TiSnSi2O8 in Pmmm by SevenNet-0 (machine-learned potential) → shear modulus (Hill average) 105.3 GPa, Young's modulus (Hill average) 273.3 GPa, highest zone-centre vibration of the computed cell 852.4 cm⁻¹, energy relative to the Immm order 21.59 meV/atom
chalcopyrite CuAlTe2, -2.4% axial strain in the [110] direction by PBE → volume 27.8 Å³ per atom
GeSc2Se2Te2 in R-3m, #166, pressurized to 1 GPa by LDA → calculated band gap 0.00 eV
InBN2 in P-6m2, #187 by rev-vdW-DF2 → volume 12.8 Å³ per atom
LiInO2 in R-3m by MACE-MPA-0 (machine-learned potential) → elastic constant C44 29.48 GPa, Poisson's ratio (Hill average) 0.302, longitudinal speed of sound in a polycrystal 5.172 km/s, transverse speed of sound in a polycrystal 2.752 km/s, elastic Debye temperature 407.9 K
Pb4HgS5 in I-4m2 by PBE (remark: doubtful) → hole mass (harmonic mean over directions) 0.744 m_e
Co2AlSb in Pmn2_1, #31 by MACE-MPA-0 (machine-learned potential) → volume 14.2 Å³ per atom
MgPb2TeO6 in Fm-3m, -0.75% biaxial strain in the (001) plane by PET-OMAD-S (machine-learned potential) (remark: without LO-TO splitting) → top optical phonon 760 cm⁻¹ [measured: unstrained MgPb2TeO6 (Fm-3m): highest zone-centre phonon = 761 cm⁻¹ (powder, Raman)]
Ru3Ir in Pmm2, #25 by PBEsol → density of states within about 0.2 eV of the Fermi level 0.852 states/eV per atom
Ca3GeS in Pm-3m by PET-OMAD-S (machine-learned potential) → energy of formation -0.97 eV per atom
CaIrO3-type Ga2O3 in Cmcm, #63 by PBEsol → lowest optical phonon at the zone centre (negative if imaginary) -52.13 cm⁻¹, mean electronic relative permittivity 5.106, long-wavelength refractive index (mean over directions) 2.260 [measured: Ga2O3 (β, C2/m): electronic permittivity = 3.6, refractive index = 1.95 (at 800 nm, approximate, anisotropy very small)]
wurtzite GaAs in P63mc, +3.6% uniaxial strain along [0001] by GW (G₀W₀@PBE) → calculated band gap 0.55 eV [measured: unstrained GaAs (sphalerite, F-43m): band gap = 1.43 eV (at Γ)]
MgNiO2 in C2/m, #12, (001) biaxial strain, ε = +0.75% by PBE (remark: doubtful) → net moment 0.17 μB per atom
TiNbNi4Al2 in R-3m, #166 by PET-OMat-S (machine-learned potential) → energy of formation -0.53 eV per atom
CoFe in Cmmm, #65, uniaxial ε_[100] = +4.5%, ε⊥ = 0 by WC → calculated band gap 0.00 eV [measured: unstrained CoFe (phase not stated): band gap = 0 eV (metallic, no gap)]
In5GaS6, sheet by r2SCAN+rVV10 (remark: doubtful) → electron affinity 4.25 eV